Simulation summary

With HSE06, we obtain for Na3ScCr2O6 (C2/m) a calculated least direct gap of 5.23 eV.
With HSE06, we obtain for Rb3CdZn2F9 (P-3m1) a calculated least direct gap of 6.27 eV and a calculated band gap with spin-orbit coupling of 5.88 eV.
With HSE06, we obtain for C15H16BrNO4 (P21) a calculated least direct gap of 4.93 eV and a calculated band gap with spin-orbit coupling of 4.86 eV.
Calculations on Li2SrOsCl8 (P-1) with HSE06 yield a calculated least direct gap of 1.94 eV.
With HSE06, we obtain for LiYMo2O8 (P-1) a calculated least direct gap of 4.74 eV and a calculated band gap with spin-orbit coupling of 4.70 eV.
With r2SCAN+U, we obtain for PbCo3(CO3)4 (R32) a calculated least direct gap of 3.50 eV and a calculated band gap with spin-orbit coupling of 3.38 eV.
With GW (G₀W₀@r2SCAN), we obtain for tetragonal LaVO4 (I41/amd) a calculated least direct gap of 5.26 eV, a quasiparticle weight at valence top of 0.75, a quasiparticle weight at conduction bottom of 0.76, a calculated band gap with spin-orbit coupling of 5.21 eV and a calculated least direct gap with spin-orbit coupling of 5.26 eV. When LaVO4 (P21/c) is measured, the optical gap is 3.4 eV (roughly, from a Tauc plot that assumes an indirect gap, at room temperature, by diffuse reflectance, on a polycrystal).
With r2SCAN, we obtain for CuTiTeO6 (C2/c) a calculated least direct gap of 1.40 eV and a calculated band gap with spin-orbit coupling of 1.39 eV.